DFT results

ZnSe (zinc monoselenide), at 3 GPa by HSE06@PBE -> theoretical band gap Eg 2.60 eV; vs experiment: ZnSe (F-43m) at ambient pressure: band gap = 2.82 eV
Ca3NSb (space group Pm-3m) by GW (G0W0@PBE) -> theoretical band gap Eg 0.99 eV
SbBN₂ (space group P4̄m2) by DFT-HSE06 -> theoretical band gap Eg 0.00 eV
WRuSi (space group F4̄3m) by PW91 -> theoretical band gap Eg 0.00 eV
CdCl2-type cadmium dibromide, +1.5% uniaxial strain along [11-20] by HSE06@PBE -> theoretical band gap Eg 3.76 eV; vs experiment: unstrained CdBr2 (R-3m): band gap = 4.5 eV
KLiSe (space group P4/nmm), +1.5% biaxial strain in the (110) plane by AM05 -> theoretical band gap Eg 2.51 eV
marcasite ferrous disulfide (space group Pnnm) by DFT-r2SCAN -> theoretical band gap Eg 1.26 eV
hexagonal diamond Si (space group P63/mmc), +1.5% shear strain between [1-100] and [11-20] by HSE06@PBE -> theoretical band gap Eg 0.79 eV; vs experiment: unstrained Si (4H, P63/mmc): optical gap = 1.2 eV (single crystal)
zincblende aluminum monophosphide, +1% uniaxial strain along [001] by HSE06@PBE -> theoretical band gap Eg 2.27 eV; vs experiment: unstrained AlP (F-43m): band gap = 2.45 eV (300 K)
AlB2-type scandium diboride, at 6 GPa by DFT-r2SCAN -> theoretical band gap Eg 0.00 eV; vs experiment: ScB2 (P6/mmm) at ambient pressure: band gap = 0 eV (a metal, no gap)
body-centered cubic elemental sodium, +1.12% shear strain between [110] and [001] by DFT-PBEsol -> theoretical band gap Eg 0.00 eV; vs experiment: unstrained Na (bcc, Im-3m): band gap = 0 eV (a metal, no gap)
cubic VFeSb by DFT (LDA) -> theoretical band gap Eg 0.29 eV
AlB2-type niobium diboride, +2% biaxial strain in the (11-20) plane, other dimensions held by DFT-r2SCAN -> theoretical band gap Eg 0.00 eV; vs experiment: unstrained NbB2 (AlB2 type, P6/mmm): band gap = 0 eV (a metal, no gap)
half-Heusler ScNiSb by DFT-HSE06 -> theoretical band gap Eg 0.41 eV; vs experiment: band gap = 0.38 eV (Arrhenius fit of resistivity)
beta-BaCu₂S₂, +1.5% biaxial strain in the (001) plane by DFT-PBE -> theoretical band gap Eg 0.49 eV; vs experiment: unstrained BaCu2S2 (phase not stated): band gap = 2.3 eV
Sc₂GaN₃ (space group I4/mmm) by mBJ -> theoretical band gap Eg 1.45 eV
Nb₂CSi (space group P6̄m2), on the lattice of W2CSi by DFT-r2SCAN -> theoretical band gap Eg 0.00 eV
rock-salt PbTe (space group Fm-3m) by HSE06@PBE -> theoretical band gap Eg 1.00 eV; vs experiment: band gap = 0.19 eV (rock salt, 4 K, earlier experiment)
Au₂S (digold sulfide) (space group Pn3̄m) by HSE06@PBE -> theoretical band gap Eg 2.69 eV
TaAlN2 (space group P3m1) by HSE06+D3(BJ)-ATM -> theoretical band gap Eg 0.00 eV
antifluorite dipotassium selenide by HSE06@PBE -> theoretical band gap Eg 3.02 eV
NaN₃ (sodium azide) (space group R3̄m) by r2SCAN+rVV10 -> theoretical band gap Eg 4.37 eV
Li3Sb (space group Fm-3m) by HSE06@PBE -> theoretical band gap Eg 1.20 eV; vs experiment: band gap = 1.25 eV (β)
GaBPSb (space group P3m1) by DFT (LDA) -> theoretical band gap Eg 0.55 eV